Computed values

InOF [No. 14] by r²SCAN+rVV10 => density 6.16 g/cm³, cohesive energy 4.37 eV/atom [observed: InOF (Fddd): density = 6.6 g/cm³]
ScWRu2 [Fm-3m] by r2SCAN meta-GGA => volume 15 Å³ per atom
Ni2Cu2Al3Si [No. 224] by r2SCAN meta-GGA => calculated band gap 0.0 eV
HfZn [No. 221], (110) facet by r2SCAN meta-GGA => surface energy 1.9 J/m²
TaAg3Po4 [P-43m] by r²SCAN+rVV10 => density 8.25 g/cm³, energy above competing phases 56 meV/atom, cohesive energy 3.42 eV/atom
LiMgSb [P42/mmc] by r²SCAN+rVV10 => calculated least direct gap 1.39 eV
UCo2B2 [I4/mmm], (112) surface, no spin by DFT (PBEsol) => work function 3.8 eV
La3O2(O2)3 [No. 8] by r2SCAN meta-GGA => volume 14 Å³ per atom
CaMgMo2O8 [No. 12] by an estimate of Ce³⁺'s light (r²SCAN+U ΔSCF and a learned potential's force constants) => estimated Stokes shift of Ce³⁺ 0.93 eV, estimated width of each of Ce³⁺'s two emission bands at 300 K 421 meV
Ac2AlTiO5N [No. 107] by HSE06 hybrid DFT => formation energy -3.1 eV per atom
NiPt8 [No. 139] by r2SCAN meta-GGA => volume 15 Å³ per atom
MnHf2O5 [No. 63], (110) facet by r2SCAN meta-GGA => ionization potential 4.8 eV
Ba3Nb8HO13 [No. 65] by r2SCAN meta-GGA => surface energy of the lowest termination of the easiest face 0.61 J/m², work function of the lowest termination of the easiest face 1.01 eV
ScHf2NbC3N [No. 51] by r2SCAN meta-GGA => density 9.52 g/cm³, energy above competing phases 27 meV/atom, cohesive energy 7.60 eV/atom, states at Fermi level 0.19 per eV per atom
Zn9Mn9N17 [No. 156] by r2SCAN meta-GGA => largest atomic moment 2.93 μB, magnetisation 0.66 T, lead of parallel spins over the best other order -23 meV per magnetic atom
Cr4Ge2O9Cl2 [No. 150], (0001) facet by r²SCAN+U+rVV10 => surface energy 0.1 J/m²
Zn3Se2S [No. 156] by r²SCAN+rVV10 => volume 21 Å³ per atom
CaCoZr2O6 [R-3] by r2SCAN meta-GGA => density 4.98 g/cm³, energy above competing phases 97 meV/atom, cohesive energy 6.59 eV/atom
Sc19Ti13N32 [No. 155] by r2SCAN meta-GGA => calculated band gap 0.0 eV
W2TeSe2S [No. 156] by r²SCAN+rVV10 => formation energy -0.5 eV per atom
Li2SrSiO4 [No. 152] by an estimate of Ce³⁺'s light (PBEsol ΔSCF and a learned potential's force constants, scaled to measurement) => estimated energy of Ce³⁺'s 5d-4f emission 3.02 eV
Te2Se [No. 164] by r²SCAN+rVV10 => volume 28 Å³ per atom
Rh2Ir2Si3Sb [P21/c] by r2SCAN meta-GGA => volume 15 Å³ per atom
MoHg7P12N [No. 173] by r²SCAN+rVV10 => formation energy 0.1 eV per atom
K2Ni(CN)4 [P21/c] by r2SCAN meta-GGA => bulk modulus 16 GPa
Rh2ZnTe [No. 166], (10-17) facet by r2SCAN meta-GGA => work function 4.6 eV
Li6InN3 [No. 9] by G₀W₀@r²SCAN (with r²SCAN's spin-orbit coupling added) => calculated least direct gap by G0W0 with spin-orbit coupling 2.96 eV, calculated excess of the least direct gap over the band gap by G0W0 with spin-orbit coupling 0.00 eV
RbGaPo2 [No. 140] by HSE06 hybrid DFT => calculated band gap 1.1 eV
Zr3Tl2C2 [No. 164] by r2SCAN meta-GGA => shear modulus 55 GPa, Young's modulus 142 GPa
GdY7Si8O28 [No. 1] by HSE06 hybrid DFT => calculated least direct gap 6.98 eV
LiTa2S6 [P-31m] by r²SCAN+D4 => calculated band gap 0.0 eV
ZrGa2Ge [No. 63] by r2SCAN meta-GGA => formation energy -0.5 eV per atom